G0W0@r2SCAN gives BiIn(BO3)2 [C2, monoclinic] a calculated smallest vertical QP gap minus fundamental QP gap (G₀W₀ without e–h interaction) of 0.38 eV.
HSE06, as a correction to r2SCAN+rVV10 gives a (010)-oriented surface of Li2PO2N [Cmc2_1, orthorhombic] an ionisation energy calculated with HSE06 of 7.20 eV and an E_vac − E_C (HSE06) of -0.45 eV.
r2SCAN gives a (131)-oriented surface of ScMgCo4B4 [Cmmm, orthorhombic] (non-spin-polarized) a surface energy per unit area of 2.17 J/m^2.
r2SCAN gives a (116)-oriented surface of FeNi2 [I4_1/amd, tetragonal] a surface energy per unit area of 2.22 J/m^2.
r2SCAN predicts that β-PtO2 [Pnnm] has a heat of formation of -0.62 eV per atom. As measured, PtO2 (phase not stated) has a formation enthalpy of -134 kJ/mol (298 K).
the study of doping limits (r2SCAN, against HSE06's band edges) gives ScInSe3 [Fddd, orthorhombic] a p-type pinning energy relative to the VBM of 0.50 eV, an n-type dopability limit below the conduction-band minimum (CBM) of 0.02 eV and a higher of the two doping limits, each measured into the gap from its band edge of 0.50 eV.
r2SCAN+rVV10 predicts that Ag8CrSn3Te4S8 [Fmm2] has a bulk modulus B of 53 GPa.
r2SCAN predicts that a (101)-oriented surface of HfNb3C4 [C2/m, monoclinic] has a surface energy per unit area of 1.68 J/m^2.
HSE06 predicts that ThTaN3 [Pnma, orthorhombic] has a calculated lowest direct bandgap of 1.36 eV, a calculated SOC-corrected band gap of 1.36 eV, a theoretical density of 11.25 g/cm3 and a decomposition energy (negative if stable) of 276 meV per atom.
r2SCAN+rVV10 predicts that TiCoGa5 [P4/mmm] has a theoretical density of 7.32 g/cm3, a decomposition energy (negative if stable) of -6 meV per atom, an E_coh per atom of 3.92 eV per atom and a DOS at E_F of 0.35 per eV per atom.
r2SCAN predicts that a (11-22)-oriented surface of Hf2Ti3Ge3 [P6_3/mcm, hexagonal] (remark: perhaps lowered by a distortion) has a surface energy per unit area of 1.68 J/m^2.
r2SCAN+U gives NaV4O8 [Cm] a net spin moment of 0.38 μB/atom.
r2SCAN predicts that Cu2HfSe3 [C2/m] has a calculated lowest direct bandgap of 0.80 eV.
LDA predicts that MgZr4N5 [I4/m] has a bulk modulus B of 260 GPa.
r2SCAN predicts that CdIn2GeAs4 [I-42m, tetragonal] has a heat of formation of -0.27 eV per atom.
HSE06 predicts that Cs2KSbBr6 [Fm-3m, cubic] has a calculated energy gap of 3.59 eV.
HSE06 gives Ba2BiTaO6 [R-3, rhombohedral] a calculated lowest direct bandgap of 3.61 eV. Experimentally, Ba2BiTaO6 (R-3) has a band gap of 3.2 eV (film, 40 nm, optical absorption).
r2SCAN gives MgIn2GeN4 [I-42m, tetragonal] a V/N of 13.6 Å^3/atom.
a hydrogen-like model (on r2SCAN+rVV10's band mass) gives Na_i in MgHg4Se5 [I-4m2, tetragonal] (remark: a hydrogen-like estimate) a donor transition level below the conduction band minimum of 0.00 eV and a deepest defect transition level, from the nearer of the VBM and CBM of 0.00 eV.
r2SCAN+rVV10 gives the (001) surface of Ca3Ti2O7 [Cmc21] a surface energy per unit area of 1.32 J/m^2.
r2SCAN predicts that pyrite-type MgTe2 [Pa-3, cubic] has a heat of formation of -0.71 eV per atom.
r2SCAN+D4 predicts that Nb2C [P-3m1, trigonal] has a V/N of 14.1 Å^3/atom.
r2SCAN+U+rVV10 gives columbite-type NiV2O6 (remark: the magnetic order is undecided) a net spin moment of 0.22 μB/atom.
r2SCAN gives Cu2CdSnTe2S2 [C2, monoclinic] a calculated energy gap of 0.24 eV.